Within PBEsol, the (010) surface of Cu2GeO3 in Cc (15.9 Å film) (remark: doubtful: the gap is so narrow that the bands may be crossed or inverted) is found to have a calculated band gap of 0.1 eV. Within r2SCAN+D3(BJ), neutral tellurium on the selenium site (site 1 of 2) in PtSeTe in P-3m1, no. 164 (36-atom supercell) is found to have a mean outward shift of the defect site's first shell of neighbours of 0.055 Å and a largest shift of a host atom of 0.073 Å. Within HSE06, an oxygen substitutional on nitrogen (site 1 of 3) in vanadium tungsten nitride VW5N6 in P-6m2, no. 187 (1 of 24 replaced) is found to have a density of states within about 0.4 eV of the Fermi level of 0.369 states/eV per atom. Within PBEsol, CuK4O2RbSe in P4/mmm, no. 123 is found to have a lattice constant a of 5.239 Å and a lattice constant c of 9.017 Å. A substitutional vanadium dopant in fcc Cu (V doping level: 12.5%) was studied in TM, where its density of states within about 0.4 eV of the Fermi level equals 0.578 states/eV per atom, its spin polarisation near the Fermi level equals 31.43 %, its net spin moment of the cell equals 2.841 μB and its largest spin moment on one atom equals 2.042 μB. Within HSE06, the Au-Cu-Sn compound Au2Cu2Sn in I4mm, no. 107 is found to have a density of states within about 0.4 eV of the Fermi level of 0.237 states/eV per atom. Experimentally, undoped Rb2TeI6 (P4/mnc) has an optical gap of 1.46 eV (300 K, diffuse reflectance). Within LDA, a neutral Te vacancy in vacancy-ordered double perovskite Rb2TeI6 in P4/mnc (36-atom cell) (remark: doubtful: the cell, or its vacuum, may be too small for this result) is found to have a calculated widest gap near the Fermi level of 0.466 eV and a calculated gap between filled and empty levels of 0.466 eV. Within LDA, a neutral silicon-site vacancy (6-fold site) in hafnium iridium silicide HfIr6Si4 in P-6m2, no. 187 (33-atom supercell, elemental reference states) (remark: doubtful: it includes the strain energy of another functional's geometry) is found to have a formation energy of 3.7 eV. ordered Ga2.5Al1.5N3P in Cm, no. 8 was studied in HSE06, where its density of states within about 0.4 eV of the Fermi level equals 0.007 states/eV per atom. The (11-20) surface plane of Ni-Sn-Bi compound NiSnBi in R-3m, no. 166 (4.2-Å-thick slab) was studied in r²SCAN (remark: doubtful), where its work function equals 4.4 eV. A (100)-oriented film of barium titanium nickel arsenide BaTiNiAs2 (t ≈ 12 Å, outermost Ti atoms replaced with Hf) was studied in PBEsol, where its net magnetic moment equals 0.1 μB/atom. Within TASK, the tin zirconium oxide SnZrO3 in P4mm, no. 99 is found to have a mean electron effective mass of 0.34 m_e. Within PET-MAD-S 1.6 (machine-learned potential), a neutral tin interstitial in Zr-Au-Sn compound Zr6AuSn2 in P31m, no. 157 (27-atom supercell, elemental reference states) is found to have a formation energy of 1.9 eV. Within PBEsol, a neutral germanium-site vacancy (site 2 of 7) in ordered Ge0.875Si0.125 in P2_1/m, no. 11 (64-atom cell, Ge-rich growth conditions) is found to have a formation energy of 2.1 eV. A (10-10)-oriented film of La-Pt-Ni-Sn compound La3Pt2NiSn3 (around 13 Å in thickness, indices relative to the ordered structure's axes) was studied in r²SCAN, where its work function equals 2.7 eV. AsTe2Tl in R3m, no. 160 was studied in PET-OMat-S (machine-learned potential), where its formation energy equals -0.1 eV/atom.